Computed values

Calculations on hexagonal Y4As2S3 (P-6m2, #187) with r²SCAN yield an elastic stiffness coefficient c44 of 27.34 GPa, a Poisson's ratio νH in the Hill approximation of 0.295, a longitudinal wave velocity of the polycrystalline aggregate of 5.107 km s⁻¹, a transverse elastic wave velocity in the polycrystal of 2.754 km s⁻¹ and a Debye temperature derived from elastic moduli of 310.9 K. Calculations on cubic Pd (Fm-3m, #225) with PBEsol yield an elastic stiffness coefficient c44 of 76.21 GPa, a Poisson's ratio νH in the Hill approximation of 0.383, a longitudinal wave velocity of the polycrystalline aggregate of 4.745 km s⁻¹, a transverse elastic wave velocity in the polycrystal of 2.069 km s⁻¹ and a Debye temperature derived from elastic moduli of 285.1 K. Experimentally, Pd (Fm-3m) has a C44 of 71.2 GPa (0 K, adiabatic), a Poisson's ratio of 0.39 (fcc), a longitudinal speed of sound of 4540 m/s, or 4.54 km/s (fcc, 293 K), a transverse speed of sound of 1932 m/s (polycrystal, 293 K) and a Debye temperature of 275 K (from elastic constants, elastic constants extrapolated to 0 K). Calculations on TaNb2C3 (P-6m2) with PET-OMAD-S (machine-learned potential) yield an elastic stiffness coefficient c44 of 75.87 GPa. With SCAN, we obtain for B2 MgAg an elastic stiffness coefficient c44 of 56.63 GPa, a Poisson's ratio νH in the Hill approximation of 0.291, a longitudinal wave velocity of the polycrystalline aggregate of 4.526 km s⁻¹, a transverse elastic wave velocity in the polycrystal of 2.458 km s⁻¹ and a Debye temperature derived from elastic moduli of 314.4 K. Experimentally, it has a C44 of 48 GPa (B2, single crystal, 298 K). With PBEsol, we obtain for bcc Na an elastic stiffness coefficient c44 of 6.48 GPa and a Poisson's ratio νH in the Hill approximation of 0.338. As measured, Na (Im-3m) has a C44 of 4.2 GPa (300 K) and a Poisson's ratio of 0.34 (bcc, 298 K). With PBE, we obtain for NaCl-type SnSb an elastic stiffness coefficient c44 of 15.05 GPa, a Poisson's ratio νH in the Hill approximation of 0.286, a longitudinal wave velocity of the polycrystalline aggregate of 3.554 km s⁻¹, a transverse elastic wave velocity in the polycrystal of 1.944 km s⁻¹ and a Debye temperature derived from elastic moduli of 208.5 K. Experiment gives SnSb (rhombohedral, incommensurately modulated superlattice, R-3m) a Debye temperature of 208 K (calorimetric, specific heat). Calculations on rhombohedral ScTiGa2O6 (scandium titanium gallium oxide) (R3, #146) with SevenNet-l3i5 (machine-learned potential) yield an elastic stiffness coefficient c44 of 54.55 GPa, a Poisson's ratio νH in the Hill approximation of 0.342, a longitudinal wave velocity of the polycrystalline aggregate of 7.040 km s⁻¹, a transverse elastic wave velocity in the polycrystal of 3.450 km s⁻¹ and a Debye temperature derived from elastic moduli of 522.4 K. Calculations on trigonal Bi3Te2Se (P-3m1, #164) with PET-OMat-S+D3(BJ) (machine-learned potential) yield an elastic stiffness coefficient c44 of 28.40 GPa. With PET-OMAD-S (machine-learned potential), we obtain for Hg5SeTe4 (R3m) an elastic stiffness coefficient c44 of 9.70 GPa, a Poisson's ratio νH in the Hill approximation of 0.377, a longitudinal wave velocity of the polycrystalline aggregate of 2.687 km s⁻¹, a transverse elastic wave velocity in the polycrystal of 1.193 km s⁻¹ and a Debye temperature derived from elastic moduli of 124.3 K. With PET-OMAD-S (machine-learned potential), we obtain for tetragonal HfTiC2 (hafnium titanium carbide) (P4/mmm, #123) an elastic stiffness coefficient c44 of 131.4 GPa, a Poisson's ratio νH in the Hill approximation of 0.235, a longitudinal wave velocity of the polycrystalline aggregate of 7.041 km s⁻¹, a transverse elastic wave velocity in the polycrystal of 4.144 km s⁻¹ and a Debye temperature derived from elastic moduli of 611.6 K. Calculations on tetragonal Ru2Co3Ni3 intermetallic (P4mm, #99) with MACE-MPA-0 (machine-learned potential) yield an elastic stiffness coefficient c44 of 133.4 GPa. With PET-OMat-S (machine-learned potential), we obtain for tetragonal Pt3Ag2Cu7 intermetallic (P-4m2, #115) an elastic stiffness coefficient c44 of 67.92 GPa.